First-principles data

Within rev-vdW-DF2, a (20-21)-oriented BiTe2 surface in No. 164 is found to have an electron work function of 4.61 eV.

Within r²SCAN, Ir5Pt6Cu4 in No. 156 is found to have a crystallographic density Dx of 18.82 g/cc, an energy relative to competing phases of 23 meV atom⁻¹, an E_coh of 5.75 eV atom⁻¹ and a DOS at EF of 0.75 per eV per atom.

Within r²SCAN, Pd3AsP3Se2 in No. 60 is found to have a shear modulus of 42 GPa and a Young's modulus of 110 GPa.

Li2Sr2GaAlN4 in No. 2 was studied in r2SCAN+U ΔSCF, scaled to measurement, where its estimated lowest 4f→5d absorption energy of Ce³⁺ equals 1.78 eV.

UNi5 in F-43m was studied in r²SCAN, where its average energy of a set of vacancies equals 1.75 eV.

a (011)-oriented Mn2Os3Si surface in No. 71 was studied in r²SCAN, where its electron work function equals 4.37 eV.

La2NS in No. 166 was studied in PBEsol, where its shear modulus equals 53 GPa and its Young's modulus equals 136 GPa.

ordered Mg0.7Zn0.3O in No. 59 was studied in a calculation of effective masses (r2SCAN on HSE06's structure, without spin-orbit coupling) (remark: or more), where its hole effective mass in the heaviest direction equals 50 m_0.

CaTiN2 in No. 36 was studied in r²SCAN, where its shear modulus equals 56 GPa and its Young's modulus equals 145 GPa.

natisite-type Li2TiGeO5 was studied in HSE06, where its calculated Eg (direct) equals 5.84 eV.

Within r²SCAN, ScMn2N in P4/nmm is found to have a magnetization M of 0.01 μB/atom.

Within r2SCAN+rVV10, Ca3MgSnTe5 in No. 166 is found to have a cell volume per atom of 30.8 Å³/atom.

Within revTPSS, V2CrB6 in No. 191 is found to have an E_f of -0.68 eV atom⁻¹.

KCa23BiZr3O32 in No. 38 was studied in r2SCAN0, where its crystallographic density Dx equals 3.72 g/cc.

a (0001)-oriented Ba2Gd5Sb3Te4 surface in No. 156 was studied in r²SCAN, where its surface energy σ equals 0.74 J/m^2.

Within HSE06, α-VO(SO4) in P4/n is found to have a calculated Eg (direct) of 3.85 eV.

Ga2AlTe3 in No. 12 was studied in HSE06, where its calculated Eg (direct) equals 1.96 eV.

The (11-1) surface of BeSiAsP in Cc was studied in r²SCAN, where its surface energy σ equals 1.16 J/m^2.

Within HSE06+D3, CsSb in No. 63 is found to have a cell volume per atom of 42.9 Å³/atom. In the lab, CsSb (P212121) shows a volume of 46.16 Å³/atom (diffraction).

YPbGe2 in Cmcm was studied in LDA, where its crystallographic density Dx equals 8.22 g/cc, its energy relative to competing phases equals 121 meV atom⁻¹ and its DOS at EF equals 0.44 per eV per atom.

Within r²SCAN, a (010)-oriented MoO3 surface in No. 19 (on: anion) is found to have an adsorption energy of atomic hydrogen on a surface anion of -0.70 eV.

Within r²SCAN, Cd2GeSiAs4 in I-42m is found to have a magnetization M of 0.00 μB/atom.

Within PBEsol, Sc7Hg2B12 in No. 164 is found to have a shear modulus of 91 GPa and a Young's modulus of 229 GPa.

a (001)-oriented Sr4LaBiTe4 surface in No. 87 was studied in r2SCAN+rVV10, where its surface energy σ equals 0.47 J/m^2.